{"compound": "cubic double perovskite strontium aluminum niobate", "system": "(111)-plane biaxial strain: +2%", "method": "LC-ωPBE", "theoretical Eg [eV]": 9.91}
{"compound": "Ca2Cu2NAs", "space_group": "P-6m2", "method": "HISS", "theoretical Eg [eV]": 0.00}
{"compound": "Cd2SnGeAs4", "space_group": "I-4", "method": "TM", "theoretical Eg [eV]": 0.00}
{"compound": "LaYSeS", "space_group": "Cm", "method": "BEEF-vdW", "theoretical Eg [eV]": 0.00}
{"compound": "Y2ScInN4", "space_group": "P4/mmm", "system": "-0.5% biaxial strain in the (001) plane", "method": "r2SCAN+rVV10", "theoretical Eg [eV]": 0.27}
{"compound": "Y2AgAuTe", "space_group": "P-6m2", "system": "P = 6 GPa", "method": "HISS", "theoretical Eg [eV]": 0.00}
{"compound": "HgZn2In2O6", "space_group": "R3m", "method": "HSE06", "theoretical Eg [eV]": 1.29}
{"compound": "La2PtPdP2", "space_group": "P-6m2", "method": "HSE06", "theoretical Eg [eV]": 0.00}
{"compound": "Sn2Hg3Se2Te3", "space_group": "R3m", "method": "r2SCAN", "theoretical Eg [eV]": 0.00}
{"compound": "tetragonal zirconium oxysulfide", "space_group": "P4/nmm", "method": "LDA", "theoretical Eg [eV]": 0.55}
{"compound": "InScGe2O7", "space_group": "C2", "method": "r2SCAN0", "theoretical Eg [eV]": 5.90}
{"compound": "CePdSb", "space_group": "P63/mmc", "method": "LDA", "theoretical Eg [eV]": 0.00}
{"compound": "In6P2As3Sb", "space_group": "P3m1", "method": "optB86b-vdW", "theoretical Eg [eV]": 0.00}
{"compound": "orthorhombic tungsten trioxide", "space_group": "Pbcn", "system": "uniaxial strain ∥ [100]: -0.5%", "method": "DSH", "theoretical Eg [eV]": 3.49, "observed": "unstrained WO3 (monoclinic, P21/c): band gap = 2.61 eV (powder, UV-vis diffuse reflectance)"}
{"compound": "Hf3Te2", "space_group": "I4/mmm", "system": "(001)-plane biaxial strain: +1.5%", "method": "optB88-vdW", "theoretical Eg [eV]": 0.00}
{"compound": "Sr4NBiO", "space_group": "I4mm", "method": "DD-r2SCANH", "theoretical Eg [eV]": 1.29}
{"compound": "VRe", "space_group": "Pm-3m", "method": "optB88-vdW", "theoretical Eg [eV]": 0.00}
{"compound": "AgCu2Sn4", "space_group": "R-3m", "method": "HSE06", "theoretical Eg [eV]": 0.00}
{"compound": "Ga2Al5P7", "space_group": "R3m", "system": "in the Ga2Al5As7 lattice", "method": "PBEsol", "theoretical Eg [eV]": 1.47}
{"compound": "Ba3SrTa2O9", "space_group": "P-3m1", "method": "HSE12s", "theoretical Eg [eV]": 5.20}
{"compound": "V2Te", "space_group": "P4/nmm", "method": "HSE06+D3(BJ)", "theoretical Eg [eV]": 0.00}
{"compound": "ZrCuSiAs-type LaZnAsO", "space_group": "P4/nmm", "method": "r2SCAN", "theoretical Eg [eV]": 0.88, "observed": "band gap = 1.5 eV (tetragonal ZrCuSiAs-type, quoted from earlier work)"}
{"compound": "Y2NBi", "space_group": "P4/nmm", "system": "(110)-plane biaxial strain: -1%", "method": "r2SCAN", "theoretical Eg [eV]": 0.00}
{"compound": "Mg2HgZnS4", "space_group": "P3m1", "system": "P = 2 GPa", "method": "HSE06", "theoretical Eg [eV]": 2.22}
{"compound": "RuPt", "space_group": "P4/mmm", "system": "on the lattice of CoPt", "method": "PBEsol", "theoretical Eg [eV]": 0.00}
{"compound": "ZnTe (zinc telluride)", "system": "strained +2.25% in shear between [110] and [001]", "method": "LDA (VWN)", "theoretical Eg [eV]": 0.92, "observed": "unstrained ZnTe (cubic, F-43m): band gap = 2.26 eV (300 K)"}
{"compound": "Ca7MgSi4", "space_group": "P-43m", "method": "HSE06", "theoretical Eg [eV]": 1.08}
{"compound": "AcCuOTe", "space_group": "P4/nmm", "method": "DD-RSH-CAM", "theoretical Eg [eV]": 2.67}
{"compound": "Sr4SnTe5", "space_group": "I4/mmm", "system": "-1.5% uniaxial strain along [001]", "method": "r2SCAN", "theoretical Eg [eV]": 1.07}
{"compound": "KTaAs2", "space_group": "I-42d", "system": "+1.6% biaxial strain in the (001) plane, other dimensions held", "method": "r2SCAN", "theoretical Eg [eV]": 0.77}
{"compound": "ZrW3B4", "space_group": "Pmm2", "method": "HSE06", "theoretical Eg [eV]": 0.00}
{"compound": "TaAl", "space_group": "P4/nmm", "system": "in the WAl lattice", "method": "r2SCAN", "theoretical Eg [eV]": 0.00, "observed": "unstrained TaAl (phase not stated): band gap = 0 eV (metallic, no gap)"}